DFT results

vdW-DF-cx run on antimony sulfide (space group R-3m, #166) (remark: without LO-TO splitting) finished: highest-frequency Γ mode without LO–TO splitting = 289 cm⁻¹
PET-OMat-S (machine-learned potential) run on rhombohedral perovskite BiAlO3 (remark: without LO-TO splitting) finished: highest-frequency Γ mode without LO–TO splitting = 697 cm⁻¹
MACE-MPA-0+D3(BJ) (machine-learned potential) run on Hf3TiS8, isolated sheet, +1% in-plane biaxial strain (remark: without LO-TO splitting) finished: highest-frequency Γ mode without LO–TO splitting = 345 cm⁻¹
DFT (PBEsol) run on LiYInP2 (space group Pmmm, #47) (remark: without LO-TO splitting) finished: highest-frequency Γ mode without LO–TO splitting = 408 cm⁻¹
DFT (PBE) run on NbMnCoAl (space group F-43m) (remark: without LO-TO splitting) finished: highest-frequency Γ mode without LO–TO splitting = 324 cm⁻¹
PET-MAD-S 1.6 (machine-learned potential) run on Al4C2Si (space group R3m, #160) (remark: doubtful: it relaxed to a cell whose proportions differ from the given one's by over 8%; without LO-TO splitting) finished: highest-frequency Γ mode without LO–TO splitting = 827 cm⁻¹
LAK run on CaCd2As2 (space group P-3m1), +3% biaxial strain in the (0001) plane (remark: doubtful: the result may have an error that comes from the set-up or the analysis; without LO-TO splitting) finished: highest-frequency Γ mode without LO–TO splitting = 177 cm⁻¹
PBE+D3(BJ) run on Ca2ZnBi2 (space group Ibam) (remark: without LO-TO splitting) finished: highest-frequency Γ mode without LO–TO splitting = 195 cm⁻¹
PBE+rVV10L run on rocksalt zirconium mononitride (space group Fm-3m, #225) (remark: without LO-TO splitting) finished: highest-frequency Γ mode without LO–TO splitting = 486 cm⁻¹
PET-OMat-S (machine-learned potential) run on MnLi2Sn (space group Fm-3m) (remark: without LO-TO splitting) finished: highest-frequency Γ mode without LO–TO splitting = 359 cm⁻¹
SevenNet-l3i5+D3(BJ) (machine-learned potential) run on NaLiAl2O4 (space group C2/m, #12) (remark: without LO-TO splitting) finished: highest-frequency Γ mode without LO–TO splitting = 687 cm⁻¹
PET-OMAD-S (machine-learned potential) run on BaSrTi2S6 (space group P-6m2, #187) (remark: without LO-TO splitting) finished: highest-frequency Γ mode without LO–TO splitting = 410 cm⁻¹
PET-OMAD-S (machine-learned potential) run on table salt (space group Fm-3m, #225), using the NaBr cell parameters (remark: without LO-TO splitting) finished: highest-frequency Γ mode without LO–TO splitting = 98 cm⁻¹ [experiment: unstrained NaCl (cubic, Fm-3m): zone-centre TO phonon 164 cm⁻¹]
DFT (PBEsol) run on Ge3Si (space group R3m) (remark: without LO-TO splitting) finished: highest-frequency Γ mode without LO–TO splitting = 392 cm⁻¹
BLYP run on B2 RuTa (space group Pm-3m) (remark: without LO-TO splitting) finished: highest-frequency Γ mode without LO–TO splitting = 109 cm⁻¹
MACE-MPA-0 (machine-learned potential) run on In2GaAlO6 (space group P-6m2, #187) (remark: without LO-TO splitting) finished: highest-frequency Γ mode without LO–TO splitting = 685 cm⁻¹
DFT (PBEsol) run on SnGeSe2, isolated sheet, uniaxial ΔL/L0 = +1.6% along the in-plane direction orthogonal to a shortest lattice vector (remark: without LO-TO splitting) finished: highest-frequency Γ mode without LO–TO splitting = 224 cm⁻¹
CHGNet 0.3.0 (machine-learned potential) run on W2MoSi6 (space group C222, #21), +3% biaxial strain in (001), no Poisson relaxation (remark: without LO-TO splitting) finished: highest-frequency Γ mode without LO–TO splitting = 285 cm⁻¹
MACE-MPA-0 (machine-learned potential) run on BaSrTiPbO6 (space group F-43m, #216) (remark: without LO-TO splitting) finished: highest-frequency Γ mode without LO–TO splitting = 719 cm⁻¹
MACE-MPA-0 (machine-learned potential) run on SbPbBiO6 (space group P312, #149) (remark: without LO-TO splitting) finished: highest-frequency Γ mode without LO–TO splitting = 588 cm⁻¹
bond-order (force field) run on zinc-blende CdTe (space group F-43m), -1.2% biaxial strain in the (001) plane (remark: without LO-TO splitting) finished: highest-frequency Γ mode without LO–TO splitting = 187 cm⁻¹ [experiment: unstrained CdTe (F-43m): highest zone-centre phonon 141 cm⁻¹ (Raman scattering)]
DFT (PBEsol) run on Mg2HgS2Se (space group P3m1, #156) (remark: without LO-TO splitting) finished: highest-frequency Γ mode without LO–TO splitting = 332 cm⁻¹
DFT (PBE) run on Y3TlZnP4 (space group P-43m), +0.8% biaxial strain in the (001) plane (remark: without LO-TO splitting) finished: highest-frequency Γ mode without LO–TO splitting = 296 cm⁻¹
SevenNet-0 (machine-learned potential) run on hexagonal titanium diboride (remark: without LO-TO splitting) finished: highest-frequency Γ mode without LO–TO splitting = 788 cm⁻¹